r2SCAN run on Si3Ge11 [R3m] (remark: without LO-TO splitting) finished: maximum zone-center phonon frequency (no LO-TO splitting) = 405 1/cm
AM05+SOC run on CeCuGe [P6_3/mmc], +0.8% biaxial strain in the (0001) plane finished: DOS near E_F (about ±0.2 eV) = 2.962 states/eV per atom, largest atomic spin magnetic moment = 0.617 μ_B, largest orbital moment magnitude on any atom = 0.435 μ_B; vs experiment: unstrained CeCuGe (P63/mmc): ordered moment = 1.11 μB (for Ce, 1.5 K, neutron powder diffraction)
HSE06 run on LaYGa2 [P4/mmm] finished: DOS near E_F (about ±0.2 eV) = 0.380 states/eV per atom, avg. Fermi velocity v_F = 5.778 10⁵ m/s, shear modulus (VRH average) = 35.97 GPa, aggregate Young's modulus Y (VRH) = 90.31 GPa, single-crystal elastic constant C11 = 86.33 GPa, single-crystal elastic constant C12 = 50.32 GPa
PET-MAD-S 1.6 (machine-learned potential) run on Ti3WPd2 [Cmmm], at 3 GPa finished: wavenumber of the lowest-lying optical phonon at the Brillouin zone centre (negative if imaginary) = 104.6 1/cm
optB88-vdW run on LaFe2C2 [Fmmm] finished: DOS near E_F (about ±0.4 eV) = 0.742 states/eV per atom
r2SCAN+D3(BJ)-ATM run on Cd5S3Te2 [R3m] finished: calculated minimum direct band gap = 0.284 eV
PBEsol run on HfZr2TiN4 [Pmm2] finished: DOS near E_F (about ±0.2 eV) = 0.282 states/eV per atom, shear modulus (VRH average) = 155.2 GPa, aggregate Young's modulus Y (VRH) = 390.8 GPa, Poisson's ratio ν_H in the Hill approximation = 0.259, longitudinal sound speed in the polycrystalline material = 7.410 km s⁻¹, polycrystalline transverse sound velocity = 4.227 km s⁻¹
rVV10 run on ReMo3S4Se2Te2 [P3m1] finished: E_f = -0.5 eV atom⁻¹
TASK run on RbMgAgTe2 [I-4m2] (remark: doubtful) finished: hole conductivity effective mass (directional harmonic mean) = 0.907 m_e
BLYP run on CrS [P6_3/mmc] (remark: not the ground state; doubtful) finished: wavenumber of the lowest-lying optical phonon at the Brillouin zone centre (negative if imaginary) = 126.0 1/cm
HSE06 run on Pd3CuAu2In6 [R-3] finished: DOS near E_F (about ±0.4 eV) = 0.355 states/eV per atom
PET-OMAD-S (machine-learned potential) run on Mg2SnGeAs4 [I-4] finished: shear modulus (VRH average) = 21.22 GPa, aggregate Young's modulus Y (VRH) = 56.00 GPa, highest Γ-point phonon frequency of the simulation cell = 287.2 1/cm, enthalpy of mixing ΔH_mix from the I-42d end members MgGeAs2 and MgSnAs2 = 2.746 meV/atom, Poisson's ratio ν_H in the Hill approximation = 0.320, longitudinal sound speed in the polycrystalline material = 4.317 km s⁻¹
AM05 run on LuSbO4 [P2/c] (remark: doubtful) finished: hole conductivity effective mass (directional harmonic mean) = 2.622 m_e
HISS+SOC run on AgCu [P4/mmm] finished: calculated band gap E_g = 0.0 eV
r2SCAN run on LaNi3Zn2 [Cmmm] finished: volumetric mass density = 8.091 g/cc, nearest-neighbor distance averaged over all atoms = 2.565 Å, a = 5.189 Å, b = 8.669 Å, c = 4.068 Å, mean Zn-site bond distance (CN = 8) = 2.547 Å
PBEsol run on NdGeBi [Cmcm] finished: volumetric mass density = 9.059 g/cc, nearest-neighbor distance averaged over all atoms = 2.958 Å, a = 4.551 Å, b = 16.52 Å, c = 4.152 Å, mean Nd-site bond distance (CN = 12) = 3.348 Å